[PBEsol0] PbTi2SiO8 (P3m1), at 3 GPa: calculated minimum direct band gap = 4.321 eV
[DFT (r2SCAN)] BAs, sheet: min. optical phonon freq. at Γ (imag. as negative) = 195.1 cm⁻¹
[DFT (LDA)] hexagonal NbSnS4 (P-6m2): bulk modulus K = 59 GPa
[DFT (PBEsol)] monoclinic Al3P2As (Cc): ρ = 2.838 g/cm^3, mean nearest-neighbour (NN) spacing = 2.382 Å, cell parameter a = 6.783 Å, b-axis lattice constant = 11.75 Å, c-axis lattice parameter = 6.782 Å, interaxial angle β in the conventional cell = 109.4 degrees
[AM05] vacancy-ordered double perovskite Rb2SnCl6 (Fm-3m), +1.5% uniaxial strain along [110] (remark: doubtful): hole conductivity effective mass (directional harmonic mean) = 1.675 m_e
[DFT (PBE)] tetragonal BAlSb2 (P-4m2): cell parameter a = 4.030 Å, c-axis lattice parameter = 5.926 Å, ρ = 4.853 g/cm^3, mean nearest-neighbour (NN) spacing = 2.443 Å, shortest B nearest-neighbour distance = 2.380 Å, longest B bond length in the first coordination shell = 2.380 Å
[DFT (r2SCAN)] Pd2Au (Immm): electronic density of states near the Fermi level (within about 0.2 eV) = 1.215 states/eV per atom
[DFT (LDA)] orthorhombic InB5N3P3 (Amm2): electronic density of states near the Fermi level (within about 0.4 eV) = 0.293 states/eV per atom
[DFT (PBE)] HfSTe, 2D sheet, under an in-plane biaxial strain of +1.2%: calculated minimum direct band gap = 0.737 eV
[vdW-DF] monoclinic Mg6CdZnO8 (C2/m), uniaxial strain ∥ [100]: +1.5%: hole conductivity effective mass (directional harmonic mean) = 1.112 m_e, strain energy per atom = 1.979 meV per atom, longitudinal stress in uniaxial tension (+) or compression (−) = 3.898 GPa
[CHGNet 0.3.0 (machine-learned potential)] hexagonal yttria (P-3m1), (10-10) plane strained biaxially by +2%, remaining dimensions unchanged: min. optical phonon freq. at Γ (imag. as negative) = 114.1 cm⁻¹
[TPSS] LiPtCdGa (F-43m): volume = 15.9 Å3/atom
[DFT (LDA)] trigonal Hf2Sn2PtS10 (P3m1): calculated E_gap = 0.35 eV
[PET-OMAD-S (machine-learned potential)] B2 MgAg (Pm-3m): bulk modulus K = 67 GPa; vs measured: bulk modulus = 65.5 GPa (beta', single crystal, 300 K, from single-crystal elastic constants)
[DFT (PBE)] cubic CsPbI3 (cesium lead triiodide) (Pm-3m), at p = 2 GPa: calculated minimum direct band gap = 1.128 eV
[PBE+D3(BJ)] tetragonal MgSnO2 (P4mm), at p = 2 GPa: cell parameter a = 3.841 Å, c-axis lattice parameter = 4.306 Å, ρ = 4.575 g/cm^3, mean nearest-neighbour (NN) spacing = 2.049 Å, ⟨d_NN⟩ (Mg site, 4-fold coordination) = 1.997 Å
[DFT (PBEsol)] orthorhombic CrFePtNi (Pmm2), (100)-plane biaxial strain: +1.5%: electronic density of states near the Fermi level (within about 0.4 eV) = 0.982 states/eV per atom, highest spin moment of any atom = 2.530 μB, strain energy per atom = 7.886 meV per atom, average in-plane stress (tensile positive) = 6.757 GPa
[vdW-DF-cx] β-tin germanium: electronic density of states near the Fermi level (within about 0.2 eV) = 0.403 states/eV per atom, average v_F = 13.25 10⁵ m/s, total-energy difference E − E_P63/mmc = 168.8 meV per atom
[PET-OMAD-S (machine-learned potential)] cubic CaB6 (calcium hexaboride) (Pm-3m): volume = 10.0 Å3/atom; vs measured: volume = 10.17 Å³/atom (diffraction)
[DFT (PBEsol)] InAl (R-3m): cell parameter a = 3.156 Å, c-axis lattice parameter = 14.64 Å, ρ = 5.593 g/cm^3, mean nearest-neighbour (NN) spacing = 3.046 Å, shortest Al nearest-neighbour distance = 3.046 Å, longest Al bond length in the first coordination shell = 3.156 Å
[DFT (LDA)] GaCl3 (gallium trichloride), 2D sheet: ionisation energy = 7.97 eV
[DFT (r2SCAN)] rhombohedral InGaO3 (R32): calculated minimum direct band gap = 2.470 eV; vs measured: InGaO3 (β-Ga2O3 type, C2/m): band gap = 3.3 eV (approximate)
[PET-OMat-S (machine-learned potential)] Au4GaPb (R3): ΔE_f = -0.05 eV/atom
[DFT (r2SCAN)] cubic Pb (lead) (Im-3m): volume = 30.8 Å3/atom; vs measured: Pb (Fm-3m): volume = 30.32 Å³/atom (diffraction)
[DFT (PBEsol)] TiP-type hafnium phosphide (remark: without LO-TO splitting): highest optical phonon frequency at Γ = 392 cm⁻¹
[DFT (PBE)] Sr2HfZrO6 (P4/mmm) (remark: doubtful: it includes the strain energy of another functional's geometry): ΔE_f = -3.47 eV/atom
[DFT (r2SCAN)] HfSSe (P63mc) (remark: doubtful: it includes the strain energy of another functional's geometry): ΔE_f = -1.46 eV/atom
[rev-vdW-DF2] GeIn2Sb2Te7 (P3m1): ρ = 6.421 g/cm^3, mean nearest-neighbour (NN) spacing = 2.986 Å, cell parameter a = 4.303 Å, c-axis lattice parameter = 23.21 Å, ⟨d_NN⟩ (In site, 6-fold coordination) = 3.031 Å
[DFT (PBEsol)] trigonal MgCd5Se6 (P3m1): cell parameter a = 4.290 Å, c-axis lattice parameter = 20.94 Å, ρ = 5.275 g/cm^3, mean nearest-neighbour (NN) spacing = 2.618 Å
[DFT (LDA)] MnP-type iron monophosphide: volume = 10.8 Å3/atom; vs measured: volume = 11.80 Å³/atom (diffraction)
[DFT (PBEsol)] cubic K2NbBiO6 (Fm-3m): ρ = 5.832 g/cm^3, mean nearest-neighbour (NN) spacing = 2.169 Å, cell parameter a = 8.154 Å, ⟨d_NN⟩ (K site, 3-fold coordination) = 2.883 Å
[DFT (r2SCAN)] orthorhombic Hf2ZrO6 (Immm) (remark: without LO-TO splitting): highest optical phonon frequency at Γ = 675 cm⁻¹